DFT results

## orthorhombic germanium monosulfide (space group Pnma, #62)
HSE06@PBE results
computed band gap: 1.66 eV
observed: band gap 1.65 eV

## rhombohedral Li9PN2 (space group R-3m, #166)
GW (G0W0@PBE) results
computed band gap: 1.63 eV

## (110) orthorhombic chromium tetraboride surface (space group Immm, #71), slab thickness = 9.7 Å
r²SCAN results
computed band gap: 0.00 eV

## (11-20) hexagonal lithium zinc antimonide surface (space group P63mc, #186), slab thickness = 8.7 Å
HSE06@PBE results
computed band gap: 1.12 eV

## (11-20) alpha-lithium aluminum oxide surface (space group R-3m, #166), slab thickness = 5.6 Å
HSE06@PBE results
computed band gap: 5.14 eV

## tetragonal MgTaNbO6 (space group P-421m, #113)
vdW-DF-cx results
computed band gap: 2.33 eV

## monoclinic FeNbO2Se2 (space group P2/m, #10), freestanding sheet, 2L
DFT-LDA results
computed band gap: 0.00 eV

## (010) orthorhombic ordered Sn0.5Si0.5O2 surface (space group Cmmm, #65), slab thickness = 16.1 Å
HSE06@PBE results
computed band gap: 3.23 eV

## WSSe (space group P-3m1), sheet, 2 layers
r²SCAN results
computed band gap: 1.20 eV
observed: WSSe (P3m1): optical gap 1.9 eV (film, 1 layer, 0 K, photoluminescence)

## ZrO2 (space group P42/nmc), (100) surface, 5.4 Å film
HSE results
computed band gap: 4.13 eV
observed: bulk ZrO2 (tetragonal, P42/nmc): band gap 5.8 eV

## (100) tetragonal zirconium silicate surface (space group I-4m2, #119), slab thickness = 9.3 Å
HSE06@PBE results
computed band gap: 4.42 eV
observed: bulk ZrSiO4 (I41/amd): band gap 7.1 eV (estimate from synchrotron-excited luminescence spectra)

## ruthenium, slab cut parallel to the (001) plane, ~9 Å thick, outermost Ru replaced by Pt
r²SCAN results
computed band gap: 0.00 eV

## (001) tetragonal dicopper antimonide surface (space group P4/nmm, #129), slab thickness = 6.1 Å
PBE+D3(BJ) results
computed band gap: 0.00 eV
observed: bulk Cu2Sb (P4/nmm): band gap 0 eV (a metal, no gap)

## orthorhombic TaNb2CN2 (space group Imm2, #44)
r²SCAN results
computed band gap: 0.00 eV

## WS2 (space group P63/mmc)
rVV10 results
computed band gap: 0.92 eV
observed: band gap 1.4 eV (bulk, indirect)

## tetragonal ordered Ta0.5Nb0.5Te4 (space group P422, #89)
LDA (VWN) results
computed band gap: 0.00 eV

## HfWV2O8 (space group Pmmm)
r2SCAN+rVV10 results
computed band gap: 0.00 eV

## trigonal Al2NP (space group P3m1, #156)
HSE results
computed band gap: 0.30 eV

## Ca3AsSb (space group Pm-3m)
HSE06+D3(BJ) results
computed band gap: 1.07 eV

## silica, slab cut parallel to the (110) plane, ~9 Å thick, outermost O replaced by Se
optB88-vdW results
computed band gap: 0.00 eV

## (10-10) trigonal Ni2In3 surface (space group P-3m1, #164), slab thickness = 3.8 Å
DFT-LDA results
computed band gap: 0.00 eV

## zinc-blende CdSe (space group F-43m), (110) surface, 4.3 Å film
RPBE results
computed band gap: 1.95 eV
observed: bulk CdSe (zincblende, F-43m): band gap 1.7 eV (300 K)

## (110) cubic calcium hydride surface (space group Fm-3m, #225), slab thickness = 5.7 Å
HSE results
computed band gap: 2.48 eV

## HfZrS4 (space group C2/m)
HSE06@PBE results
computed band gap: 1.65 eV

## In3AlN4 (space group C2/m)
PW91 results
computed band gap: 0.76 eV

## NaZnP (space group P4/nmm), (100) surface, 12.0 Å film
GGA-PBEsol results
computed band gap: 0.76 eV

## (010) monoclinic ordered LiTa0.5Nb0.5N2 surface (space group C2/m, #12), slab thickness = 7.6 Å
PBE0@PBE results
computed band gap: 2.44 eV

## trigonal In2AlNP2 (space group P3m1, #156)
HSE results
computed band gap: 0.00 eV

## trigonal ordered Cd0.5Zn0.5Se0.5Te0.5 (space group P3m1, #156)
HSE06@PBE results
computed band gap: 1.57 eV

## γ-germanium nitride
HSE results
computed band gap: 3.45 eV

## trigonal MoSSe (space group P3m1, #156)
LDA (VWN) results
computed band gap: 0.22 eV
observed: MoSSe (P3m1): band gap 1.96 eV (film, 1 layer, 13 K, scanning tunnelling spectroscopy)

## ScAlO3 (space group C2/m)
HSE results
computed band gap: 6.09 eV